DFT results

trigonal WO2F (P3121, #152)
functional: r²SCAN
volume: 14 Å³/atom

triclinic Ti6Hf5CoYCa3O28 (P1, #1)
functional: r²SCAN+rVV10
volume: 11 Å³/atom

tetragonal AlCuAgLiSe4 (I-4, #82)
functional: r²SCAN+rVV10
volume: 23 Å³/atom

tetragonal Ag3YOBr4 (P4/nmm, #129)
functional: r²SCAN
volume: 23 Å³/atom

trigonal Re2ZnO8 (P-3m1, #164)
functional: optB86b-vdW
volume: 16 Å³/atom

cubic RuBa2H6 (Fm-3m, #225)
functional: r²SCAN
volume: 14 Å³/atom

hexagonal PbPa2C (P63/mmc, #194)
functional: r²SCAN
volume: 22 Å³/atom

trigonal NbCrPtO6 (P312, #149)
functional: r²SCAN
volume: 11 Å³/atom

triclinic MoNaO2 (P-1, #2)
functional: r²SCAN+U
volume: 11 Å³/atom

rhombohedral Th4Nd3N7 (R3, #146)
functional: r²SCAN
volume: 17 Å³/atom

LiCa3Al6O12 (Cmm2)
functional: r²SCAN
volume: 17 Å³/atom

SmHS (P63/mmc)
functional: r²SCANh
volume: 16 Å³/atom

orthorhombic TiNi3Li2O8 (P212121, #19)
functional: r²SCAN+U
volume: 10 Å³/atom

tetragonal Pd3Fe (I4/mmm, #139)
functional: r²SCAN
volume: 14 Å³/atom

monoclinic IrCu2O5 (C2/c, #15)
functional: r²SCAN
volume: 10 Å³/atom

tetragonal Al9Ni (P4/mmm, #123)
functional: r²SCAN
volume: 15 Å³/atom

triclinic BiNa2AsS4 (P1, #1)
functional: r²SCAN+rVV10
volume: 23 Å³/atom

Tl4GeSe4 (P-421c)
functional: HSE06
volume: 34 Å³/atom

tetragonal Cd4Hg2K2Te7 (P42nm, #102)
functional: HSE06
volume: 37 Å³/atom

ScSi (I41/amd)
functional: r²SCAN
volume: 18 Å³/atom

ZnO (F-43m)
functional: r²SCAN
volume: 12 Å³/atom
experiment: ZnO (P63mc): volume = 11.90 Å³/atom (298 K, diffraction)

tetragonal Bi2Sr7F10 (I4/mmm, #139)
functional: r²SCAN
volume: 20 Å³/atom

AlTiBO5 (P21/c)
functional: r²SCAN+U
volume: 9 Å³/atom

2H-TaLiSe2
functional: HSE06
volume: 18 Å³/atom

tetragonal VO2 (P42nm, #102), treated as non-magnetic
functional: r²SCAN
volume: 10 Å³/atom
experiment: VO2 (P21/c): volume = 9.84 Å³/atom (diffraction)

hexagonal NbYB4 (P6/mmm, #191)
functional: r²SCAN
volume: 10 Å³/atom

cubic HgPtNa (F-43m, #216)
functional: r²SCAN
volume: 23 Å³/atom

K3AgAl4O8 (P21)
functional: r²SCAN+rVV10
volume: 14 Å³/atom

FePtAl2 (P4/mmm), no spin
functional: r²SCAN
volume: 13 Å³/atom

orthorhombic BAsO3 (Pna21, #33)
functional: r²SCAN
volume: 17 Å³/atom

tetragonal Bi2Nd3O2 (I4/mmm, #139)
functional: r²SCAN+rVV10
volume: 25 Å³/atom

hexagonal MoW2Ti2ScC6 (P63/mmc, #194)
functional: r²SCAN
volume: 10 Å³/atom